Compound, Symmetry, System, expt., Functional, Least direct gap by G0W0 from r2SCAN [eV], Excess of the least direct gap over the band gap by G0W0 from r2SCAN [eV]
LiHfPtGa, F-43m, start: r²SCAN, -, G₀W₀@r2SCAN, 2.45, 0.76
Bi2TeSe2, R3m, start: r²SCAN, "Bi2TeSe2 (alloy, R-3m): band gap = 0.25 eV (ARPES at 10-80 K)", G₀W₀@r2SCAN, 1.05, 0.00
α-Zn3P2, P42/nmc, start: r²SCAN, "band gap = 1.5 eV (tetragonal, direct)", G₀W₀@r2SCAN, 1.21, 0.00
ZnAlON, Pca2₁, start: r²SCAN, -, G₀W₀@r2SCAN, 4.38, 0.00
MgAl₂S₄, Fd3̄m, start: r²SCAN, "MgAl2S4 (Pnma): band gap = 4.14 eV (single crystal, 300 K, optical energy gap)", G₀W₀@r2SCAN, 4.30, 0.06
ordered KGeTa₀.₅Nb₀.₅O₅, Pna2₁, start: r²SCAN, -, G₀W₀@r2SCAN, 5.97, 0.04
HgGe2Si2O7, P-1, start: r²SCAN, -, G₀W₀@r2SCAN, 5.71, 0.15
CaAu₂O₄, I4₁/a, start: r²SCAN, -, G₀W₀@r2SCAN, 3.51, 0.03